W3CrP8 (space group Cm) was studied in r2SCAN, where its N(E_F) including spin-orbit coupling equals 0.18 per eV per atom and its SOC-corrected cohesive energy equals 4.80 eV/atom.

Experimentally, Fe1.5Co1.5Si (alloy, Fm-3m) has a saturation moment per atom of 1.405 μB (1.8 K, SQUID magnetometry). orthorhombic Fe3Co3Si2 (space group #47) was studied in r2SCAN, where its total magnetic moment per atom equals 1.4 Bohr magnetons per atom.

Within r2SCAN, CeRu2B2 (space group Fddd) is found to have an absolute value of the nuclear quadrupole coupling constant of boron of 1.03 MHz and a frequency of the uppermost B NQR line of 0.563 MHz.

Fr2NbOCl5 (space group I4mm) was studied in r²SCAN+rVV10 shifted to the HSE06 gap, where its real part of the refractive index at 589 nm with the electric field perpendicular to c equals 1.88 and its RI at 589 nm (along c) equals 1.83.

tetragonal La5NiAg4 (space group #123) was studied in r2SCAN, where its colour parameter L* equals 77, its CIE a* equals -5, its CIELAB b* equals 8 and its chroma C* equals 9.

trigonal V4Ge2CN (space group #164) was studied in r2SCAN, where its logarithmic volume derivative of the magnetic moment equals 11.8 and its incompressibility K equals 146 GPa.

iridarsenite (iridium diarsenide) was studied in r2SCAN, where its Pugh's ratio B/G equals 1.51, its v_l equals 5.43 km s⁻¹, its S-wave velocity V_S equals 3.22 km s⁻¹, its mean acoustic wave velocity equals 3.57 km s⁻¹, its Debye temperature equals 408 K and its lower limit of lattice thermal conductivity equals 0.97 W/mK.

In experiments on Pr5Ga3 (P4/ncc), the volume is 28.56 Å³/atom (diffraction). Within r2SCAN, tetragonal Pr5Ga3 (space group #130) is found to have an average volume per atom of 29 Å³/atom.

tetragonal Cu4Au5Ge (space group #123) was studied in r2SCAN, where its N(E_F) including spin-orbit coupling equals 0.31 per eV per atom.

Within r2SCAN, Y3Ga2Si3 (space group Cmcm) is found to have a mean Y Bader volume of 16.5 Å3, a mean Ga Bader volume of 21.0 Å3 and a mean Si Bader volume of 24.0 Å3.

Within r²SCAN+rVV10, monoclinic C8H18Cd2Cl4N2O6 (space group #14) is found to have a m_e* of 1.10 m₀.

Within r2SCAN, skutterudite UPt4Ge12 is found to have a magnetisation μ_0M of 0.077 T and a spin polarization at the Fermi level of 6 %.

Within r²SCAN shifted to the HSE06 gap, rhombohedral RaIrF6 (space group #148) is found to have a real part of the refractive index at 589 nm with the electric field perpendicular to c of 1.74 and a RI at 589 nm (along c) of 1.76.

Within r²SCAN+U, NiHfF6 (space group Fm-3m) is found to have an average volume per atom of 16 Å³/atom.

Within r2SCAN, tetragonal LaAg2Al4Si (space group #129) is found to have an electron occupation of the 5d subshell per lanthanum atom of 2.3, a mean energy of the filled lanthanum 5d states measured from the Fermi level of -2.63 eV, an electron occupation of the 4f subshell per lanthanum atom of 0.2, a mean energy of the filled lanthanum 4f states measured from the Fermi level of -1.69 eV, an electron occupation of the 4d subshell per silver atom of 9.7 and a mean energy of the filled silver 4d states measured from the Fermi level of -6.41 eV.

trigonal Ba3ScPu2O9 (space group #164) was studied in r2SCAN, where its N(E_F) including spin-orbit coupling equals 0.79 per eV per atom.

Within r2SCAN, Sc2Ni3Ge (space group R-3m) is found to have an average volume per atom of 14 Å³/atom.

monoclinic Na2Mg2US6 (space group #12) was studied in r2SCAN, where its r2SCAN band gap without spin-orbit coupling equals 1.09 eV.

LaNiGa (space group P21/c) was studied in r2SCAN, where its second-order elastic constant C46 equals -16.3 GPa.

Within r2SCAN, Ba2AgAu6Sn (space group C2/m) is found to have an electric field gradient V_zz at Sn of -9.76 ×10²¹ V/m² and an EFG asymmetry (Sn) of 0.26.

monoclinic K2Ru3O8 (space group #12) was studied in r2SCAN, where its highest spin moment in any atom-centred sphere equals 1.35 μ_B.

Within r2SCAN, monoclinic Ti2RhPt6 (space group #12) is found to have a wavelength of the dip in reflectivity of 610 nm and a reflectance at the local minimum of the reflection spectrum of 61 %.

monoclinic Ga4SnTe7 (space group #7) was studied in r²SCAN+rVV10, where its electron effective mass along the b axis equals 0.28 m₀, its m_e* (3° from [100]) equals 0.42 m₀ and its m_e* (3° from c*) equals 0.65 m₀.

Experimentally, Mg2Sn0.75Ge0.25 (alloy, Fm-3m) has an electron mass of 3.5 m_e (polycrystal, 298 K, density-of-states, Sb-doped n-type, Seebeck and Hall). Within r2SCAN, cubic Mg8Sn3Ge (space group #221) is found to have a m_e* of 0.31 m₀.

Within HSE06, BiRuSe (space group P21/c) is found to have a calculated band gap E_g of 0.9 eV.

monoclinic Ba3Rh4In2 (space group #12) was studied in r2SCAN, where its calculated band gap E_g equals 0.0 eV.

Within r2SCAN, cubic K2YIO6 (space group #225) is found to have an average volume per atom of 14 Å³/atom.

Within r²SCAN+rVV10, tetragonal Cs2PdSe8 (space group #142) is found to have an average volume per atom of 33 Å³/atom.

Within r2SCAN, cubic LiRhH3 (space group #221) is found to have a wavelength of the dip in reflectivity of 500 nm and a reflectance at the local minimum of the reflection spectrum of 38 %.

Sr3Rh2Ga4 (space group C2/m) was studied in r2SCAN, where its mean Sr Bader volume equals 20.2 Å3, its mean Rh Bader volume equals 25.6 Å3 and its mean Ga Bader volume equals 25.4 Å3.

monoclinic Y6SnTe2Se3 (space group #12) was studied in r²SCAN+rVV10, where its closest Y–Se contact distance equals 2.86 Å, its closest Y–Sn contact distance equals 3.00 Å and its closest Y–Te contact distance equals 3.10 Å.

Within r²SCAN+rVV10 shifted to the HSE06 gap, Rb3Pm2ErS6 (space group C2/m) is found to have a static index of refraction (electronic only) of 2.16, a high-frequency dielectric constant of 4.65, a refractive index n (λ = 589 nm) of 2.26, a long-wavelength birefringence of 0.097, an optical anisotropy Δn (589 nm) of 0.124 and an Abbe value of 15.